| crystal | space group | theory | remark | formation energy [eV per atom] | measured |
|---|---|---|---|---|---|
| Hf2Te3SCl4 | Cm, monoclinic | rev-vdW-DF2 | - | -1.28 | - |
| V2Ru4GaSi | P42/mmc | optB88-vdW | doubtful: it includes the strain energy of another functional's geometry | -0.41 | - |
| MnP-type PtSi | - | DFT-LDA | doubtful: it includes the strain energy of another functional's geometry | -0.73 | formation enthalpy = -120 kJ/mol (298.15 K) |
| Co4CuAl5 intermetallic | P4/mmm, tetragonal | r²SCAN | - | -0.48 | - |
| Sb16TeSe5 | P2/m | r2SCAN+rVV10 | - | -0.09 | - |
| Ta2Pt | I4/mmm | r²SCAN | - | -0.46 | - |
| Rb2KNb3O9 | P3m1 | AM05 | - | -2.57 | - |
| Rh2Pt3 | I4/mmm | r²SCAN | - | -0.02 | - |
| NbNi3 intermetallic | P63/mmc, hexagonal | DFT-LDA | doubtful: it includes the strain energy of another functional's geometry | -0.31 | NbNi3 (Pmmn): formation enthalpy = -130 kJ/mol (give or take 0.049, by calorimetry) |
| MnFe4Al3 intermetallic | P4/mmm, tetragonal | GGA-PBEsol | - | -0.26 | - |
| Ba2Rh intermetallic | P42/mnm, tetragonal | r2SCAN+SOC | - | -0.17 | - |
| Ba3Pt4Sn4 intermetallic | I-43m, cubic | optB88-vdW | doubtful: it includes the strain energy of another functional's geometry | -0.79 | - |
| Hg2Zn3CdS2Se4 | P1 | PET-OMat-S+D3(BJ) (machine-learned potential) | - | -0.51 | - |
| cesium zinc tin telluride (Cs2ZnSnTe4) | I-42m, tetragonal | r2SCAN+SOC | doubtful: it includes the strain energy of another functional's geometry | -0.80 | - |
| Pt4Cu3Al intermetallic | C2/m, monoclinic | GGA-PBEsol | doubtful: it relaxed to a cell whose proportions differ from the given one's by over 8% | -0.44 | - |
| Hf2Ti2Mn3Ir intermetallic | Pmmm, orthorhombic | SevenNet-0 (machine-learned potential) | - | -0.44 | - |